As measured, KHF2 (I4/mcm) has a formation enthalpy of -221.72 kcal/mol (α, 298 K).
Q: What does MS2 give for α-potassium hydrogen difluoride (space group I4/mcm, tetragonal)?
A: The E_f is -2.18 eV per atom.

As measured, CsAuCl3 (I4/mmm) has a volume of 30.49 Å³/atom (diffraction).
Task: estimate the r2SCAN-L result for mixed-valence perovskite CsAuCl3.
Answer: mean atomic volume 30.5 Å³ per atom

Measurements on Fe3O4 (Fd-3m) find a C44 of 95.5 GPa (magnetite, spinel, single crystal, 298 K).
Q: What does PBEsol give for magnetite (Fe3O4) (space group Fd-3m)?
A: The single-crystal elastic constant C33 is 249 GPa, the single-crystal elastic constant C44 is 61.4 GPa and the single-crystal elastic constant C66 is 61.4 GPa.

When MnF2 (P42/mnm) is measured, the band gap is 9.0 eV (rutile).
Q: What does r²SCAN give for rutile manganese(II) fluoride (space group P42/mnm, tetragonal)?
A: The calculated band gap is 3.00 eV.

Experiment gives AlN (P63mc) a volume of 10.43 Å³/atom (diffraction).
Q: What does PBE+D3 give for w-aluminum nitride?
A: The mean atomic volume is 10.4 Å³ per atom.

Q: What does r2SCAN0 give for Gd4GaSbS9 (space group Aea2, orthorhombic)?
A: The E_f is -1.85 eV per atom.

Experimentally, Ca2AlNbO6 (P21/c) has a static permittivity of 30 (dielectric resonator).
Task: estimate the HSEsol result for Ca2AlNbO6 (space group P21/c, monoclinic).
Answer: εs 22.5

Task: estimate the r²SCAN result for EuIn2As2 (space group P63/mmc).
Answer: E_f -0.80 eV per atom

Task: estimate the PBEsol result for spinel tin nitride (space group Fd-3m, cubic).
Answer: E_f 0.07 eV per atom

Measurements on Tl4PbTe3 (I4/mcm) find a band gap of 0.19 eV (tetragonal, single crystal, ellipsometry / UV-vis diffuse reflectance).
Task: estimate the HSE06 result for Tl4PbTe3 (space group I4/mcm, tetragonal).
Answer: calculated minimum direct band gap 0.43 eV

Q: What does vdW-DF-cx give for CASN (space group Cc, monoclinic)?
A: The mean atomic volume is 11.8 Å³ per atom.

Experimentally, KCuF3 (I4/mcm) has a = 5.863, c = 7.847 Å (diffraction).
Q: What does r2SCAN+U give for perovskite KCuF3 (space group I4/mcm)?
A: The unit-cell parameter a is 5.825 Å and the c-axis length is 7.854 Å.

Experimentally, Bi2Fe4O9 (Pbam) has a = 7.905, b = 8.428, c = 6.005 Å (diffraction, on the paper's own axes).
Task: estimate the PBEsol result for Bi2Fe4O9 (space group Pbam, orthorhombic).
Answer: unit-cell parameter a 7.911 Å, b-axis lattice constant 8.434 Å and c-axis length 5.928 Å

Q: What does LAK give for Ba2YInSe5 (space group Cmc21, orthorhombic)?
A: The E_f is -1.88 eV per atom.

Experimentally, ScB2 (P6/mmm) has a formation enthalpy of -307 kJ/mol (298 K, solute-solvent drop calorimetry).
Q: What does revPBE+D3 give for AlB2-type ScB2 (space group P6/mmm)?
A: The E_f is -0.97 eV per atom.

In the lab, HgCl (I4/mmm) shows a = 4.478, c = 10.91 Å (calomel, 299 K, X-ray diffraction).
Task: estimate the rVV10 result for mercury(I) chloride (space group I4/mmm, tetragonal).
Answer: unit-cell parameter a 4.462 Å and c-axis length 11.172 Å

Measurements on NdScO3 (Pnma) find a refractive index of 2.15 (film, ellipsometry at 400 nm).
Task: estimate the r2SCAN0 result for neodymium scandate (space group Pnma, orthorhombic) (remark: of the electrons alone, at long wavelengths).
Answer: n 2.01 and Δn 0.0440

Experiment gives RhGe (Pnma) a volume of 15.01 Å³/atom (diffraction).
Q: What does HSE06+D3 give for MnP-type rhodium germanide?
A: The mean atomic volume is 14.2 Å³ per atom.

Experimentally, Hf2InC (P63/mmc) has a = 3.309, c = 14.723 Å (powder).
Q: What does vdW-DF2 give for hafnium indium carbide MAX phase (space group P63/mmc, hexagonal)?
A: The unit-cell parameter a is 3.395 Å and the c-axis length is 15.090 Å.

Q: What does r2SCAN0 give for α-cobalt orthosilicate?
A: The total magnetic moment per atom is 0.21 μ_B/atom.

Experiment gives LaAlO3 (R-3c) a formation enthalpy of -3588 kJ/mol for La2Al2O6 (298 K).
Task: estimate the r²SCAN result for rhombohedral LAO (space group R-3c, rhombohedral).
Answer: E_f -3.63 eV per atom

Q: What does r2SCAN+rVV10 give for lutetium (space group P63/mmc, hexagonal)?
A: The total magnetic moment per atom is 0.57 μ_B/atom.

Experimentally, ZnSe (F-43m) has a = 5.668 Å (sphalerite, 298 K).
Q: What does HSE06 give for zinc-blende ZnSe (space group F-43m, cubic)?
A: The unit-cell parameter a is 5.703 Å.

In experiments on EuTe (Fm-3m), the ordered moment is 6.94 μB (NaCl type, for Eu, extrapolated to 0 K).
Task: estimate the PBE result for rock-salt europium telluride.
Answer: μ_spin(Eu) 6.85 μ_B

Measurements on CoPt3 (Pm-3m) find a = 3.831 Å (Cu3Au (L1_2) type, ordered at 700 C).
Q: What does revPBE give for L12-ordered CoPt3?
A: The unit-cell parameter a is 3.905 Å.

As measured, Rh2O3 (R-3c) has a band gap of 1.4 eV (I).
Task: estimate the G0W0 and the Bethe-Salpeter equation, for the lowest exciton, which may be dark or indirect result for α-rhodium(III) oxide (structure from r2SCAN relaxation) (remark: estimated for the indirect exciton, with the direct one at 1.67 eV).
Answer: calculated optical (excitonic) gap 1.49 eV

In experiments on Cu (Fm-3m), a = 3.6 Å.
Task: estimate the revPBE result for copper (space group Fm-3m, cubic).
Answer: unit-cell parameter a 3.660 Å

In the lab, NaBrO3 (P213) shows a bulk modulus of 29.71 GPa (cubic, single crystal, 300 K, Hill average of single-crystal constants, adiabatic, ultrasonic pulse).
Q: What does r2SCAN+D4 give for sodium bromate (space group P213, cubic)?
A: The compression modulus is 35 GPa.

Q: What does revPBE+D3 give for BaSn2S5 (space group Pccn, orthorhombic)?
A: The E_f is -0.95 eV per atom.

When Sm2O3 (B-form, C2/m) is measured, the optical gap is 5.04 eV (film, 298 K, UV absorption edge).
Task: estimate the HSE06 result for Sm2O3 (space group C2/m) (remark: 4f levels left out).
Answer: calculated band gap 5.26 eV

In the lab, ZrAl2 (P63/mmc) shows a formation enthalpy of -40.8 kcal/mol (298 K).
Q: What does PBE+D3 give for C14 zirconium dialuminide (space group P63/mmc, hexagonal)?
A: The E_f is -0.56 eV per atom.

Experimentally, NiSe2 (Pa-3) has a formation enthalpy of -108.78 kJ/mol.
Q: What does BEEF-vdW, with its ensemble's spread give for pyrite-type nickel diselenide (space group Pa-3, cubic)?
A: The E_f is -0.18 eV per atom.